Compound; Space group; System; expt.; Functional; Remark; Result
trigonal C6Si5Ti; P3m1, No. 156; -; -; HSE06; -; calculated smallest direct gap 1.982 eV
tetragonal CdSTe2Zn2; I-4m2, No. 119; uniaxial strain ∥ [001]: +1.5%; -; DD-PBE0; -; calculated smallest direct gap 1.579 eV
tetragonal Ca2KP2Rb; P4mm, No. 99; -; -; WC; -; calculated smallest direct gap 1.719 eV
rhombohedral Pt2SiSnTi2; R3m, No. 160; -; -; GW (G₀W₀@r²SCAN); -; calculated smallest direct gap 1.670 eV
monoclinic Ag2GeS3; Cc, No. 9; -; Ag2GeS3 (Cmc21): smallest direct gap 2.13 eV (powder, UV-vis diffuse reflectance); HSE03; -; calculated smallest direct gap 1.403 eV
monoclinic Br4Se4TiZr; C2, No. 5; -; -; r²SCANh; -; calculated smallest direct gap 1.753 eV
monoclinic CdHgSe4Zn2; Cm, No. 8; uniaxial strain ∥ [100]: +1%; -; B1WC; -; calculated smallest direct gap 1.190 eV
tetragonal Cd2CsP2Rb; P4mm, No. 99; ε_biax = -1.6% in the (001) plane; -; rev-vdW-DF2; -; calculated smallest direct gap 0.479 eV
cubic GeHfMg4O8; F-43m, No. 216; -; -; HSE06; -; calculated smallest direct gap 5.184 eV
rhombohedral SeTeZn2; R3m, No. 160; biaxially strained by +3% in the (0001) plane, cell otherwise fixed; unstrained ZnSe0.5Te0.5 (alloy, F-43m): band gap 2.3 eV; r²SCAN0; -; calculated smallest direct gap 2.371 eV
trigonal AlGeO3; P-31m, No. 162; at a pressure of 2.5 GPa; -; GW (G₀W₀@r²SCAN); -; calculated smallest direct gap 6.448 eV
SeOF2; P21/m; -; -; r²SCAN+rVV10; -; calculated smallest direct gap 4.294 eV
Ga5AlN6; Cmmm; -1% biaxial strain in the (001) plane; -; HSE06; -; calculated smallest direct gap 2.895 eV
monoclinic indium oxide; C2/m, No. 12; -; In2O3 (Ia-3): optical gap 3.7 eV (roughly, the onset of strong absorption, above a weak onset, at an unstated temperature); r2SCAN; -; calculated smallest direct gap 1.619 eV
tetragonal O4SiSn; P-421m, No. 113; -; -; GW (G₀W₀@HSE06); -; calculated smallest direct gap 4.986 eV
orthorhombic HgMg3Se4; Cmmm, No. 65; -; -; TPSSh; -; calculated smallest direct gap 0.475 eV
monoclinic BrCl2HRb4; P2/m, No. 10; -; -; HSE06; -; calculated smallest direct gap 4.744 eV
Al3PAs2; Imm2; +3% biaxial strain in the (001) plane, other dimensions held; -; B3LYP; -; calculated smallest direct gap 3.009 eV
AlSb; F-43m; +2% uniaxial strain along [110]; unstrained AlSb (F-43m): smallest direct gap 2.22 eV (300 K); WC; -; calculated smallest direct gap 1.215 eV
orthorhombic AsCu3S4; -; ε_biax = +0.5% in the (100) plane; unstrained AsCu3S4 (Pmn21): smallest direct gap 1.44 eV (optical and photocurrent spectra); HSE06; doubtful: the result may owe much to the strain of another method's geometry; calculated smallest direct gap 0.961 eV
orthorhombic Cu3S2TaTe2; Cmm2, No. 35; at a pressure of 6 GPa; -; r2SCAN; -; calculated smallest direct gap 1.549 eV
Ga2Al3As3Sb2; Imm2; +1.5% biaxial strain in the (001) plane; -; HSE06; -; "calculated smallest direct gap 1.381 eV; elastic strain energy 3.676 meV/atom; average in-plane normal stress (+ tensile, − compressive) 1.523 GPa"
Na2LaBiS4; P2/m; +0.5% uniaxial strain along [100]; -; WC; -; calculated smallest direct gap 2.105 eV
MgZnO2; R3m; +1.2% biaxial strain in the (10-10) plane; MgZnO2 (alloy, P63mc): band gap 4.5 eV (film); evGW0@r²SCAN; -; calculated smallest direct gap 3.952 eV
chalcostibite copper antimony disulfide; Pnma, No. 62; -; smallest direct gap 1.41 eV (orthorhombic chalcostibite, powder, UV-VIS-NIR diffuse reflectance); PBEsol+D3(BJ); -; calculated smallest direct gap 0.783 eV
monoclinic AcInSe2; P21/m, No. 11; using the AcInTe2 cell parameters; -; r²SCANh; -; calculated smallest direct gap 2.254 eV
tetragonal AuH5Rb2; I4mm, No. 107; ε_biax = +3.6% in the (001) plane; -; HSE06; -; "calculated smallest direct gap 2.628 eV; elastic strain energy 3.417 meV/atom; average in-plane normal stress (+ tensile, − compressive) 0.732 GPa"
orthorhombic AsGaInP; Pmm2, No. 25; ε = -3.6% along [001], all other strain components zero; -; vdW-DF-C09; -; calculated smallest direct gap 0.469 eV
KLuSe2; P-3m1; -1% biaxial strain in the (10-10) plane; -; HSE06; -; calculated smallest direct gap 3.454 eV
BiGaO3; Cm; -; -; HSEsol; -; calculated smallest direct gap 4.114 eV
BeZn3S4; P-43m; -0.8% uniaxial strain along [001]; -; HSE06; -; calculated smallest direct gap 4.007 eV
W2MoS6; Cm; -; -; vdW-DF-C09; -; calculated smallest direct gap 1.461 eV